Calculated properties

Within DFT-PBEsol, W2GeSiO8 (Imm2) (remark: doubtful: it includes the strain energy of another functional's geometry) is found to have a formation energy of -1.93 eV per atom. Measurements on MgSiO3 (I) find a formation enthalpy of -1548.9 kJ/mol (298.15 K, HF solution calorimetry). Within revPBE, MgSiO3 (R3c, #161) is found to have a formation energy of -2.43 eV per atom. VTaN2 (Pmm2, #25) was studied in DFT-r2SCAN, where its formation energy equals -1.31 eV per atom. Within DFT-PBE, a two-dimensional crystal of MoWSe4 is found to have a formation energy of -0.53 eV per atom. GaNaSeTe (P63mc, #186) was studied in r²SCAN+D3(BJ), where its formation energy equals -0.21 eV per atom. In the lab, KBrF4 (I4/mcm) shows a formation enthalpy of -967.4 kJ/mol (quoted from Shagalov's 2010 dissertation). KBrF4 (I4/mcm, #140) was studied in DFT-PBEsol, where its formation energy equals -1.74 eV per atom. Experimentally, TiO2 (rutile, P42/mnm) has a formation enthalpy of -944 kJ/mol (298.15 K). columbite TiO2 was studied in SevenNet-l3i5 (machine-learned potential), where its formation energy equals -3.02 eV per atom. Within DFT (LDA), ScNbSe4 (P-6m2) is found to have a formation energy of -0.94 eV per atom. Within SevenNet-0 (machine-learned potential), TeGeO4 (Cmmm) is found to have a formation energy of -1.16 eV per atom. Within PET-OMat-S (machine-learned potential), Al2Zr4CN (P-3m1, #164) is found to have a formation energy of -0.92 eV per atom. As measured, ZnAl2O4 (Fd-3m) has a formation enthalpy of -493.6 kcal/mol (gahnite, 298 K). Within SevenNet-0 (machine-learned potential), ZnAl2O4 spinel (Fd-3m) is found to have a formation energy of -2.66 eV per atom. Within optB88-vdW, RuZrSr2O6 (I4/m, #87) (remark: doubtful: it includes the strain energy of another functional's geometry) is found to have a formation energy of -2.89 eV per atom. Within DFT-PBEsol, Hf2TiNbO8 (Cm) is found to have a formation energy of -3.21 eV per atom. Within PET-OMat-S (machine-learned potential), In4NPAs2 (Cm, #8) is found to have a formation energy of -0.07 eV per atom. Within DFT-PBE, MgHgSeTe (P4/mmm, #123) is found to have a formation energy of -0.48 eV per atom. Within PBE+D3(BJ), Ca6P3Br2Cl (P31m, #157) is found to have a formation energy of -1.67 eV per atom. Within BLYP, Zr2ScNaO6 (I-42m, #121) (remark: doubtful: it includes the strain energy of another functional's geometry) is found to have a formation energy of -3.26 eV per atom. Within r²SCAN+rVV10, Ge4Se3Te (Pm, #6) is found to have a formation energy of -0.15 eV per atom. Within PW91, W5Ta (Cmmm) is found to have a formation energy of -0.04 eV per atom. Within MACE-MPA-0 (machine-learned potential), La3PrO4Cl4 (I4mm) is found to have a formation energy of -3.30 eV per atom. HgHF (F-43m, #216) was studied in PET-MAD-S 1.6 (machine-learned potential), where its formation energy equals -0.26 eV per atom. Measurements on HfO2 (P21/c) find a formation enthalpy of -1144.7 kJ/mol, or -3.9547 eV/atom (monoclinic, 298 K). baddeleyite-type HfO2 was studied in LAK (remark: doubtful: it includes the strain energy of another functional's geometry), where its formation energy equals -3.94 eV per atom. Within DFT-PBE, ScInSi2O7 (C2) is found to have a formation energy of -2.71 eV per atom. Within DFT-PBE, Sc3BePS4 (P-43m, #215) is found to have a formation energy of -1.39 eV per atom. Within PBE+D3(BJ), HfW2TaS8 (P-6m2, #187) is found to have a formation energy of -1.10 eV per atom. Within DFT-PBE, Cr2NaK3O8 (P-3m1, #164) (remark: doubtful: it includes the strain energy of another functional's geometry) is found to have a formation energy of -2.00 eV per atom. Within WC, Fe2RuBiO6 (R3, #146) (remark: doubtful: it includes the strain energy of another functional's geometry) is found to have a formation energy of -1.10 eV per atom. Sn3AgZr5 (P63/mcm, #193) was studied in DFT-r2SCAN, where its formation energy equals -0.56 eV per atom. Within DFT-PBEsol, Hf5SiN8 (I-4) (remark: doubtful: it includes the strain energy of another functional's geometry) is found to have a formation energy of -1.65 eV per atom. Within PET-OMat-S (machine-learned potential), VEr (P-6m2, #187) (remark: doubtful: it relaxed to a cell whose proportions differ from the given one's by over 8%) is found to have a formation energy of 0.65 eV per atom. Within DFT (LDA), SnReS2Te2 (Pmn21) (remark: doubtful: it includes the strain energy of another functional's geometry) is found to have a formation energy of -0.17 eV per atom. Within DFT-PBEsol, Hf8C3N3 (Cm, #8) (Cm ordering, 50% unlike pairs) is found to have a formation energy of -1.30 eV per atom.